Computed values

Crystal & Space group & System & measured & Theory & Result \\
\hline
TaW5Mo2 & Pm & - & - & MACE-MPA-0 (machine-learned potential) & lowest optical phonon frequency at Γ (imaginary shown as negative) 88.38 cm-1 \\
HgBrI & P-4m2 & - & HgBrI (alloy, Cmc21): band gap 2.7 eV (approximate absorption edge from UV-vis diffuse reflectance) & r2SCAN+rVV10 & computed minimum direct band gap 1.135 eV \\
Ge7Si & Pmm2 & -1.5% biaxial strain in the (100) plane & - & LDA & cell volume per atom 21 Å³/atom \\
Ba3HfSn2O9 & Cmmm & - & - & MACE-MPA-0 (machine-learned potential) & VRH shear modulus G 86.54 GPa; Young's modulus E in the Hill approximation 215.1 GPa \\